DFT results

Calculations on Ba2WO5 (Pnma) with revM06 yield a theoretical widest band gap in the vicinity of the Fermi level of 6.342 eV and a theoretical HOMO-LUMO gap of 6.342 eV. In the lab, Ba2WO5 (Pnma) shows a band gap of 3.9 eV (powder, UV-vis diffuse reflectance).
Calculations on hexagonal Sc5Sn3 (#193) with DFT (r2SCAN) yield a density of states within about 0.4 eV of the Fermi energy of 0.668 states/eV per atom.
With hybrid DFT (HSE06), we obtain for aluminum on the zinc site (AlZn) in tetragonal NaZnAsO4 (#82) (1/5 substitution) a theoretical widest band gap in the vicinity of the Fermi level of 4.652 eV and a theoretical HOMO-LUMO gap of 0.000 eV.
With DFT (r2SCAN), we obtain for Ca3RhIn3Ge2 (P-62m) a density of states within about 0.2 eV of the Fermi energy of 0.586 states/eV per atom.
With rev-vdW-DF2, we obtain for a two-dimensional (2D) nanosheet of rhombohedral BSe (#166) (2-layer stack) an ionisation energy of 5.48 eV.
With hybrid DFT (HSE06), we obtain for the (100) tetragonal BaRh2Zn2 surface (#139) (d_slab = 11.2 Å) (remark: doubtful: it includes the strain energy of another functional's geometry) a surface energy σ of 1.04 J/m^2.
Calculations on tin on the gallium site (SnGa) in hexagonal GaAl5 (#187) (1/4 substitution) with PET-MAD-S 1.6 (machine-learned potential) yield an energy of substitution of 0.72 eV.
With mBEEF, we obtain for Y substituting for Mo in 2H-MoSe2 (P63/mmc) (1 in 8) (remark: doubtful: the moment doesn't fit the electron count, so bands are partly filled on this k-mesh) a theoretical HOMO-LUMO gap of 0.000 eV.
Calculations on the (010) surface of Sr2CdTeO6 (C2/m) (5.7 Å film) with hybrid DFT (HSE06) yield a theoretical E_gap of 2.68 eV. Experiment gives bulk Sr2CdTeO6 (P21/c) a band gap of 3.8 eV (powder, diffuse reflectance).
With OFR2, we obtain for Ir4AlIn2Sn3 (P2/m) a density of states within about 0.4 eV of the Fermi energy of 0.352 states/eV per atom.
With hybrid DFT (HSE06), we obtain for the (101) tetragonal Y4Sc3 surface (#139) (d_slab = 13.6 Å) (remark: doubtful: it includes the strain energy of another functional's geometry) a surface energy σ of 1.04 J/m^2.
Calculations on tantalum on the gallium site (TaGa) in β-CoGa (1/16 substitution) with DFT (r2SCAN) yield an a-axis length of 2.868 angstrom and an avg. dopant–NN distance (8 neighbors) of 2.502 angstrom.